At the r2SCAN+DMFT on the frontier bands at 600 K level, Na4SrLa3Ta2V6O24 (No. 155) (bands: r2scan, kelvin: 600) shows an instantaneous local moment along one axis by DMFT on the frontier bands of 1.08 μB. According to r²SCAN, Ta6AlBi (No. 210) has a density of 14.88 g/cm³, an energy above competing phases of 103 meV/atom, a cohesive energy of 6.72 eV/atom and a states at Fermi level of 0.99 per eV per atom. At the r²SCAN level, BeMo2CN2 (No. 160) shows a formation energy of -0.6 eV per atom. According to derived from G0W0@HSE06, cubic PbZrO3 (Pm-3m) has a widening of HSE06's gap by G0W0 of 0.49 eV. According to r2SCAN+rVV10, BiCu2InTe4 (No. 1) has a density of 6.77 g/cm³, an energy above competing phases of 22 meV/atom and a cohesive energy of 3.17 eV/atom. At the r2SCAN+rVV10 level, MoS3 (No. 2) shows a formation energy of -0.5 eV per atom. In experiments on MoS3 (phase not stated), the formation enthalpy is -61.2 kcal/mol (298 K). At the r²SCAN level, FeCu (No. 123) shows a largest atomic moment of 2.94 μB, a magnetisation of 1.43 T, a size of the spin polarisation at Fermi level of 53 % and a lead of parallel spins over the best other order of 74 meV per magnetic atom. In the lab, Fe0.5Cu0.5 (alloy, Fm-3m) shows an ordered moment of 2.35 μB (for Fe, low-temperature saturation magnetization). In the lab, FeCu (alloy, Fm-3m) shows a saturation moment per atom of 1.162 μB (0 K, saturation magnetization). At the r2SCAN+U level, Ni2IrO5 (No. 14) (remark: the magnetic order is undecided) shows a magnetic moment of 0.2 μB per atom. At the r²SCAN level, GeIrO3 (No. 6) shows a density of 10.06 g/cm³, an energy above competing phases of 104 meV/atom, a cohesive energy of 5.18 eV/atom and a states at Fermi level of 0.19 per eV per atom. At the r2SCAN+rVV10 level, Ag2PtMoTe6 (No. 156) shows a volume of 27 Å³ per atom. According to PET-OMat, harmonic, on a structure that the potential relaxed and DFT didn't, MnScTiO5 (No. 19) has a lowest optical phonon at Γ (negative if imaginary) by a learned potential of 65 cm⁻¹, a highest phonon at Γ without the LO shift by a learned potential of 758 cm⁻¹, a lowest phonon among the waves that double the cell (negative if imaginary) by a learned potential of -13 cm⁻¹ and a top of the phonon spectrum by a learned potential of 843 cm⁻¹. According to r2SCAN+U, Ba2CuO3 (Immm) has a largest atomic moment of 0.50 μB and a magnetisation of 0.00 T. According to r²SCAN, the CaMg5Zn3P6(10-10) surface (No. 157) has a surface energy of 0.9 J/m². According to HSE, Ca3CuO4 (No. 47) has a calculated least direct gap of 3.61 eV. At the HSE level, GeO2 (No. 14) shows a calculated band gap of 4.0 eV. In the lab, GeO2 (rutile, P42/mnm) shows a band gap of 4.68 eV. At the r2SCAN+rVV10 level, SnMoO3 (No. 160) shows a largest atomic moment of 0.85 μB, a magnetisation of 0.24 T, a size of the spin polarisation at Fermi level of 81 % and a lead of parallel spins over the best other order of 6 meV per magnetic atom.